compound, space group, case, experiment, method, remark, result
"Zn/Si co-substituted AlN in the layered hexagonal phase, kept flat, with cation-site fractions of 8.33% and 8.33%, respectively", -, "in-plane lattice fixed to that of wurtzite (0001) at +3% biaxial strain, one Al40Zn4Si4N48 special quasirandom structure", -, DFT-LDA, not checked against measurements, a-axis lattice constant 3.177 angstrom; lattice constant c 4.264 angstrom
TiO2 in the rutile structure with V on 1 of the Ti sites and N on 1 of the O sites in 8 formula units, -, "most stable of the configurations tested, unstressed, monoclinic Cm, axes as in ideal rutile with a ≤ b", -, r2SCAN+rVV10, not checked against measurements, a-axis lattice constant 4.596 angstrom; b-axis lattice constant 4.596 angstrom; lattice parameter c 2.944 angstrom; cell volume per formula unit 31.10 Å^3; max. cell-angle deviation from 90° 0.9 °
Ti2InC MAX phase, -, -, "a = 3.13, c = 14.06 Å (MAX phase)", DFT (PBEsol), -, cell parameter a 3.1076 angstrom; lattice parameter c 14.0328 angstrom
LaAg2, Imma, axes a < b < c, -, r2SCAN meta-GGA, -, cell parameter a 4.836 angstrom; b lattice parameter 7.343 angstrom; lattice parameter c 8.233 angstrom
wurtzite Al0.67Sc0.33N with Zn on 4.17% of the cation sites and Hf on 4.17% of the cation sites, -, "stress-free, one quasi-random Al28Sc16Hf2Zn2N48 cell", -, HSE06 hybrid DFT, not checked against measurements, a-axis lattice constant 3.294 angstrom; lattice constant c 5.004 angstrom
polar o-HfO2 with 6.25% of the cations replaced by Fe and 1.56% of the O sites left vacant as compensation, -, "fully relaxed, single Hf30Fe2O63 SQS", -, r2SCAN+rVV10, not checked against measurements, a-axis lattice constant 5.221 angstrom; b lattice parameter 5.010 angstrom; lattice constant c 5.048 angstrom
hexagonal Ta2AlC, #194, -, "a = 3.075, c = 13.83 Å", r2SCAN meta-GGA, -, cell parameter a 3.076 angstrom; lattice parameter c 13.930 angstrom; formation enthalpy (against diamond) -0.62 eV atom⁻¹
Pt2ZrIn, Fm-3m, -, -, r2SCAN meta-GGA, the lattice has imaginary phonons at 295 K in one or more functionals, cell parameter a 6.614 angstrom
"Ca/Ge co-substituted AlN in the layered hexagonal phase, kept flat, with cation-site fractions of 8.33% and 8.33%, respectively", -, "fully relaxed, single Al40Ca4Ge4N48 SQS", -, r2SCAN+rVV10, not checked against measurements, a-axis lattice constant 3.352 angstrom; lattice constant c 4.223 angstrom
"Zn0.67Mg0.33O in the flat-layer P6_3/mmc-type hexagonal structure (planarity imposed), cation sites 8.33% occupied by Y and 4.17% vacant for charge neutrality", -, "fully relaxed, single Zn26Mg16Y4O48 SQS", -, DFT-LDA, not checked against measurements, a-axis lattice constant 3.452 angstrom; lattice constant c 4.299 angstrom
wurtzite GaN with Mg on 33.3% of the cation sites and Nb on 16.7% of the cation sites, -, "stress-free, one quasi-random Ga24Mg16Nb8N48 cell", -, HSE06 hybrid DFT, not checked against measurements, a-axis lattice constant 3.305 angstrom; lattice constant c 5.202 angstrom
"cerium-doped ZrO2 in the polar Pca2_1 phase, Ce on 12.5% of cation sites", -, "(111) film, ε_xx = ε_yy = 0%, single SQS cell (Zr28Ce4O64)", -, r2SCAN meta-GGA, not checked against measurements, a-axis lattice constant 5.320 angstrom; b lattice parameter 5.127 angstrom; lattice constant c 5.160 angstrom
fluorite-type LaH2, Fm-3m, -, a = 5.646 Å (diffraction), r2SCAN meta-GGA, -, cell parameter a 5.668 angstrom
"(Mg, Zr)-codoped w-GaN with Mg on 8.33% and Zr on 8.33% of cation sites", -, "(0001) film, ε_xx = ε_yy = +2%, single SQS cell (Ga40Mg4Zr4N48)", -, r2SCAN meta-GGA, not checked against measurements, a-axis lattice constant 3.304 angstrom; lattice constant c 5.137 angstrom
w-Zn0.67Mg0.33O:Be with Be at 8.33% of cation sites, -, "fully relaxed, single Zn28Mg16Be4O48 SQS", -, DFT (PBEsol), not checked against measurements, a-axis lattice constant 3.201 angstrom; lattice constant c 5.102 angstrom
"Dy-substituted AlN in the layered hexagonal phase, kept flat, with Dy at 16.7% cation-site occupancy", -, "fully relaxed, single Al40Dy8N48 SQS", -, DFT-LDA, not checked against measurements, a-axis lattice constant 3.382 angstrom; lattice constant c 4.332 angstrom
tetragonal Zr5Te4, #87, -, "a = 10.766, c = 3.842 Å (293 K, diffraction)", r2SCAN meta-GGA, -, cell parameter a 10.861 angstrom; lattice parameter c 3.882 angstrom
w-AlN:In with In at 16.7% of cation sites, -, "(0001) film, ε_xx = ε_yy = +1%, single SQS cell (Al40In8N48)", -, DFT-LDA, not checked against measurements, a-axis lattice constant 3.185 angstrom; lattice constant c 5.041 angstrom
wurtzite ZnO with Ga on 4.17% of the cation sites and compensating vacancies on 2.08% of the cation sites, -, "stress-free, one quasi-random Zn45Ga2O48 cell", -, r2SCAN meta-GGA, not checked against measurements, a-axis lattice constant 3.236 angstrom; lattice constant c 5.204 angstrom
zb-AlN:Ga with Ga on 16.7% of cation sites, -, "fully relaxed, single Al40Ga8N48 SQS", -, DFT (PBEsol), -, a-axis lattice constant 4.396 angstrom
"tellurium-doped Hf0.5Zr0.5O2 in the polar Pca2_1 phase, Te on 3.12% of cation sites", -, "fully relaxed, single Zr16Hf15TeO64 SQS", -, DFT (PBEsol), not checked against measurements, a-axis lattice constant 5.254 angstrom; b lattice parameter 5.042 angstrom; lattice constant c 5.063 angstrom
cubic LiPdIn2, #225, -, -, RPBE, -, cell parameter a 6.7217 angstrom
tetragonal WSi2 (tungsten disilicide), #139, in the C11b form, "a = 3.212, c = 7.835 Å (MoSi2 type)", r2SCAN meta-GGA, -, cell parameter a 3.211 angstrom; lattice parameter c 7.800 angstrom
polar o-HfO2 with 3.12% of the cations replaced by Ca and 1.56% of the O sites left vacant as compensation, -, "(001) film, ε_xx = ε_yy = +1%, single SQS cell (Hf31CaO63)", -, DFT-LDA, not checked against measurements, a-axis lattice constant 5.237 angstrom; b lattice parameter 5.030 angstrom; lattice constant c 4.983 angstrom